{"compound": "Ag₂MgGeTe₄", "space_group": "I4̄2m, no. 121", "method": "HSE06", "calculated minimum direct band gap [eV]": 0.78, "bandgap calculated with spin–orbit coupling (SOC) [eV]": 0.54}
{"compound": "Y₃GaS₆", "space_group": "Cmc2₁, no. 36", "method": "HSE06", "calculated minimum direct band gap [eV]": 3.11, "measured": "band gap 2.88 eV (powder, optical absorption edge)"}
{"compound": "LiMgN", "space_group": "F4̄3m, no. 216", "method": "HSE06", "calculated minimum direct band gap [eV]": 3.65, "measured": "LiMgN (alloy, Fm-3m): band gap 3.3 eV"}
{"compound": "fresnoite-type Ba₂VSi₂O₈", "method": "r²SCAN+U", "calculated minimum direct band gap [eV]": 2.42}
{"compound": "ordered In₀.₅Ga₀.₅N", "space_group": "I4̄2d, no. 122", "method": "HSE06", "calculated minimum direct band gap [eV]": 1.53, "ρ_calc [g cm⁻³]": 6.65, "energy relative to the most stable decomposition products [meV/atom]": 73, "measured": "In0.5Ga0.5N (alloy, wurtzite, P63mc): band gap 1.75 eV (film, 295 K, optical absorption)"}
{"compound": "perovskite YCrO₃", "method": "HSE06", "calculated minimum direct band gap [eV]": 4.51}
{"compound": "LiTa₃O₈", "space_group": "Pma2, no. 28", "system": "nonmagnetic calculation", "method": "r²SCANh", "calculated minimum direct band gap [eV]": 4.36, "ρ_calc [g cm⁻³]": 7.68}
{"compound": "ZnMn₂Ti₃(PO₄)₆", "space_group": "R3, no. 146", "method": "HSE06", "calculated minimum direct band gap [eV]": 3.69, "ρ_calc [g cm⁻³]": 3.33, "energy relative to the most stable decomposition products [meV/atom]": 18}
{"compound": "SiSe", "space_group": "Cmc2₁, no. 36", "method": "HSE06", "calculated minimum direct band gap [eV]": 1.14}
{"compound": "Ca₂SnO₄", "space_group": "Pbca, no. 61", "system": "nonmagnetic calculation", "method": "r²SCANh", "calculated minimum direct band gap [eV]": 4.72, "ρ_calc [g cm⁻³]": 4.64, "measured": "Ca2SnO4 (Pbam): band gap 5.05 eV"}
{"compound": "PbB₂Se₄", "space_group": "I422, no. 97", "method": "HSE06+D3", "calculated minimum direct band gap [eV]": 2.81, "ρ_calc [g cm⁻³]": 6.15, "energy relative to the most stable decomposition products [meV/atom]": 23}
{"compound": "Ca₂InSbN₄", "space_group": "Pmn2₁, no. 31", "method": "HSE06", "calculated minimum direct band gap [eV]": 1.98}
{"compound": "gamma-TeO2", "space_group": "P212121", "method": "HSE06", "calculated minimum direct band gap [eV]": 4.47, "measured": "TeO2 (alpha-TeO2 (paratellurite), P41212): smallest direct gap 3.79 eV (powder, diffuse reflectance spectroscopy)"}
{"compound": "Li₂SnTe₃", "space_group": "Cc, no. 9", "method": "HSE06", "calculated minimum direct band gap [eV]": 1.57}
{"compound": "Ga₂Al₄O₉", "space_group": "P3̄c1, no. 165", "method": "HSE06", "calculated minimum direct band gap [eV]": 6.68, "bandgap calculated with spin–orbit coupling (SOC) [eV]": 6.62}
{"compound": "PbZrO₄", "space_group": "P2/c, no. 13", "method": "r²SCANh", "calculated minimum direct band gap [eV]": 3.38, "ρ_calc [g cm⁻³]": 7.73, "energy relative to the most stable decomposition products [meV/atom]": 34}
{"compound": "CdBe₂Se₃", "space_group": "Cc, no. 9", "method": "HSE06", "calculated minimum direct band gap [eV]": 3.32, "bandgap calculated with spin–orbit coupling (SOC) [eV]": 3.21}
{"compound": "Sr2DyRuO6", "space_group": "P21/c", "method": "HSE06", "remark": "4f levels left out", "calculated minimum direct band gap [eV]": 2.55, "bandgap calculated with spin–orbit coupling (SOC) [eV]": 2.37}
{"compound": "orthorhombic MgGeN2", "space_group": "Pna21", "method": "HSE06", "calculated minimum direct band gap [eV]": 4.14, "measured": "MgGeN2 (Pna21): band gap 4.28 eV (film, optical transmittance)"}
{"compound": "BaGa₂SiS₆", "space_group": "P1, no. 1", "method": "HSE06", "calculated minimum direct band gap [eV]": 4.03, "ρ_calc [g cm⁻³]": 3.52, "energy relative to the most stable decomposition products [meV/atom]": 5, "measured": "BaGa2SiS6 (trigonal, R3): band gap 3.75 eV, density 3.622 g/cm³ (calculated from lattice parameters, X-ray)"}
{"compound": "SrMnSnS₄", "space_group": "Fdd2, no. 43", "method": "HSE06", "calculated minimum direct band gap [eV]": 3.05}
{"compound": "KSbB₂O₆", "space_group": "Cc, no. 9", "method": "HSE06", "calculated minimum direct band gap [eV]": 5.24}
{"compound": "YVO4", "space_group": "I41/amd", "method": "HSE06", "calculated minimum direct band gap [eV]": 4.49, "measured": "band gap 3.7 eV (phosphor host, Eu activated)"}
{"compound": "Na₂MgH₄", "space_group": "I4/mmm, no. 139", "method": "HSE06", "calculated minimum direct band gap [eV]": 5.09}